DFT results

1. Al$_{5}$As$_{7}$PSb$_{3}$ (space group Pm): DFT-LDA (remark: doubtful: it includes the strain energy of another functional's geometry) E$_{f}$ -0.1 eV atom⁻¹
2. AgAu$_{6}$Pt (space group I4/mmm), +1.5% isotropic strain within the (110) plane: PET-OMat-S (machine-learned potential) cell volume per atom 18 Å³ per atom
3. zirconium disilicide (space group P6$_{2}$22): DFT (r2SCAN) second-order elastic constant C$_{33}$ 365.4 GPa, second-order elastic constant C$_{44}$ 87.24 GPa, Poisson's ratio (Hill) 0.193, polycrystalline longitudinal sound velocity 7.491 km/s, transverse wave speed c$_{T}$ in a polycrystalline solid 4.621 km/s, Θ$_{D}$ (elastic) 594.7 K [measured: ZrSi2 (Cmcm): Poisson's ratio 0.22, Debye temperature 678 K]
4. O$_{9}$Pb$_{3}$SnTiZr (space group Cm), -1.5% isotropic strain within the (010) plane: mBJ (remark: doubtful) electron effective mass m* 2.12 m0
5. In$_{3}$Mn$_{2}$Pt (space group P4/mmm): DFT (r2SCAN) calculated bandgap energy 0.0 eV
6. CdPb$_{4}$Se$_{3}$Te$_{2}$ (space group Cm), lattice parameters set to CdHg$_{4}$Se$_{3}$Te$_{2}$ values: HISS calculated bandgap energy 1.0 eV
7. C$_{20}$H$_{8}$F$_{2}$Mn$_{2}$O$_{8}$S$_{2}$ (space group P$\bar{1}$): DFT (r2SCAN) (remark: doubtful) reciprocal of the direction-averaged inverse hole effective mass 4.324 m0
8. HgSSeZn (space group R3m), -3% isotropic strain within the (0001) plane: PET-MAD-S 1.6+D3(BJ) (machine-learned potential) (remark: without LO-TO splitting) maximum zone-center phonon frequency (no LO-TO splitting) 286 cm⁻¹
9. As$_{4}$Ba$_{3}$Bi (space group Immm), +2.25% [001] uniaxial strain: DFT (r2SCAN) cell volume per atom 34 Å³ per atom
10. AgCu$_{4}$In$_{3}$ (space group P3m1): DFT (PBEsol) E$_{f}$ 0.2 eV atom⁻¹
11. Al$_{2}$MnTa (space group P4/mmm), lattice parameters set to VMnAl$_{2}$ values: hybrid DFT (HSE06) magnetization M 0.8 μB per atom
12. CdGeGa2O5 (space group P3m1): r²SCAN+rVV10 a 3.088 Å, length of lattice vector c 12.59 Å, theoretical density 6.460 g/cm³, mean nearest-neighbour distance 2.114 Å
13. CoPd$_{2}$Si$_{4}$Zr (space group Pm): MACE-MPA-0 (machine-learned potential) (remark: doubtful: it relaxed to a cell whose proportions differ from the given one's by over 8%) Voigt–Reuss–Hill shear modulus 50.37 GPa, isotropic Young's modulus in the Voigt–Reuss–Hill (VRH) scheme 133.8 GPa, Poisson's ratio (Hill) 0.328, polycrystalline longitudinal sound velocity 5.425 km/s, transverse wave speed c$_{T}$ in a polycrystalline solid 2.746 km/s, Θ$_{D}$ (elastic) 373.5 K
14. PdSe$_{3}$SnTe (space group P2$_{1}$), +2% [010] uniaxial strain: DFT (r2SCAN) a 6.543 Å, b-axis lattice constant 6.279 Å, length of lattice vector c 7.855 Å, theoretical density 6.072 g/cm³, mean nearest-neighbour distance 2.554 Å, shortest center-to-vertex distance in the Pd coordination polyhedron 2.467 Å
15. C$_{4}$Mo$_{2}$TaW (space group P3m1), +1% isotropic strain within the (0001) plane: DFT (r2SCAN) cell volume per atom 11 Å³ per atom
16. CaCuF$_{6}$ (space group C2/m): PBEsol+DMFT largest lasting magnetic moment of any d shell in the paramagnetic regime 0.716 μB, max. instantaneous d moment 1.301 μB, QP mass enhancement 2.219
17. Al$_{4}$O$_{12}$Ti$_{2}$Zr (space group R$\bar{3}$), uniaxial strain ∥ [11$\bar{2}$0]: +3%, transverse dimensions constant: hybrid DFT (HSE06) calculated direct band gap 4.786 eV
18. Cs2AlGaS4 (space group C2): DD-r²SCANH calculated bandgap energy 5.5 eV
19. AlAu$_{2}$Mg (space group Fm$\bar{3}$m): PET-OMAD-S (machine-learned potential) incompressibility 104 GPa
20. AgSc2AsSe2 (space group I-4m2), on the lattice of AgIn2AsSe2: DFT (r2SCAN) mean nearest-neighbour distance 2.613 Å, average distance from the Sc site to its 4 nearest neighbors 2.619 Å
21. chalcopyrite zinc germanium arsenide (space group I$\bar{4}$2d), external pressure of 1 GPa: vdW-DF-C09 cell volume per atom 23 Å³ per atom [measured: ZnGeAs2 (I-42d) at ambient pressure: volume 22.40 Å³/atom (diffraction)]
22. Cu$_{8}$Ga (space group I4/mmm): DFT (r2SCAN) E$_{f}$ 0.0 eV atom⁻¹
23. H$_{6}$Li$_{3}$Rh (space group C2/m): hybrid DFT (HSE06) (remark: doubtful: it includes the strain energy of another functional's geometry) E$_{f}$ -0.5 eV atom⁻¹
24. Cu$_{2}$GeNdP (space group I4mm): hybrid DFT (HSE06) magnetization M 0.6 μB per atom